r2SCAN+rVV10 run on ordered CdTe₀.₇₅S₀.₂₅ (No. 31) finished: shortest Cd–S distance = 2.54 Å, shortest Cd–Te distance = 2.81 Å
r2SCAN+U run on CaCe3V4O16 (P-4m2) finished: saturation magnetic polarisation J_s = 0.068 T, spin polarisation at the Fermi level = 100 %
r2SCAN with spin–orbit coupling run on MgSr₄Si₂N₆ (No. 70) finished: spin splitting of the valence band = 0.00 meV, linear-in-k valence-band spin-splitting parameter = 0.00 eV Å, energy separation of the spin-split conduction bands = 0.00 meV, CB spin-splitting coefficient α = 0.00 eV Å
r2SCAN+rVV10 run on AuLaSb (No. 194) finished: volume per atom = 27 Å³ per atom; vs expt.: volume 26.13 Å³/atom (295 K, diffraction)
r2SCAN run on Mg5Pt6Ga (Immm) finished: volume per atom = 15 Å³ per atom
r2SCAN run on ZnPtHf₂ (No. 38) finished: real part of the dielectric constant at a wavelength of 633 nm = 0.21, imaginary dielectric function ε_2(633 nm) = 22
r2SCAN run on Ni₅Te (No. 12) finished: Ni 3d partial density of states at the Fermi level per eV per Ni atom = 0.99, Te 5s partial density of states at the Fermi level per eV per Te atom = 0.087, Te 5p partial density of states at the Fermi level per eV per Te atom = 0.28
r2SCAN run on Tl₂NaAsO₄ (No. 11) finished: average atomic basin volume of sodium from Bader analysis = 8.6 Å3, average atomic basin volume of thallium from Bader analysis = 28.9 Å3, average atomic basin volume of arsenic from Bader analysis = 7.7 Å3, average atomic basin volume of oxygen from Bader analysis = 16.2 Å3